{"formula": "SnBiSbTe4", "sg": "R3m", "xc": "r²SCAN+rVV10", "remark": "doubtful: it includes the strain energy of another functional's geometry", "enthalpy of formation [eV/atom]": -0.23}
{"formula": "monoclinic SnSi5", "sg": "Pm", "xc": "optB88-vdW", "remark": "doubtful: it includes the strain energy of another functional's geometry", "enthalpy of formation [eV/atom]": 0.11}
{"formula": "rock-salt NaBr", "sg": "Fm-3m", "xc": "SCAN", "remark": "doubtful: it includes the strain energy of another functional's geometry", "enthalpy of formation [eV/atom]": -1.89, "experiment": "formation enthalpy -359.9 kJ/mol (298 K, thermochemical tables)"}
{"formula": "rhombohedral PbSnSTe", "sg": "R3m", "xc": "PBEsol", "enthalpy of formation [eV/atom]": -0.40}
{"formula": "MgCdZn4O6", "sg": "Cm", "xc": "PBE", "enthalpy of formation [eV/atom]": -1.54}
{"formula": "Ca3PbI8", "sg": "P-3m1", "xc": "PET-MAD-S 1.6+D3(BJ) (machine-learned potential)", "enthalpy of formation [eV/atom]": -1.84}
{"formula": "orthorhombic CoPI", "sg": "Pca21", "xc": "rev-vdW-DF2", "enthalpy of formation [eV/atom]": -0.18}
{"formula": "cubic KRbCrF6", "sg": "F-43m", "xc": "PBEsol", "enthalpy of formation [eV/atom]": -2.74}
{"formula": "rhombohedral Zn2SSe", "sg": "R3m", "xc": "PBE", "enthalpy of formation [eV/atom]": -0.74}
{"formula": "rhombohedral Nb3Br8", "sg": "R-3m", "case": "2D sheet, 1L", "xc": "PBE+D3(BJ)", "enthalpy of formation [eV/atom]": -1.07}
{"formula": "monoclinic Co5Cu", "sg": "Cm", "xc": "PBEsol", "remark": "doubtful: it includes the strain energy of another functional's geometry", "enthalpy of formation [eV/atom]": 0.09}
{"formula": "Fe2P-type Pd2Ge", "xc": "PW91", "remark": "doubtful: it includes the strain energy of another functional's geometry", "enthalpy of formation [eV/atom]": -0.50}
{"formula": "zircon-type BTaO4", "xc": "SevenNet-0 (machine-learned potential)", "enthalpy of formation [eV/atom]": -2.71}
{"formula": "tetragonal Sn3GeO8", "sg": "I-42m", "xc": "PBE", "enthalpy of formation [eV/atom]": -1.50}
{"formula": "rhombohedral Sn2S3Te", "sg": "R-3m", "xc": "PET-OMAD-S+D3(BJ) (machine-learned potential)", "enthalpy of formation [eV/atom]": -0.44}
{"formula": "trigonal TaVC", "sg": "P3m1", "xc": "PBEsol", "enthalpy of formation [eV/atom]": -0.54}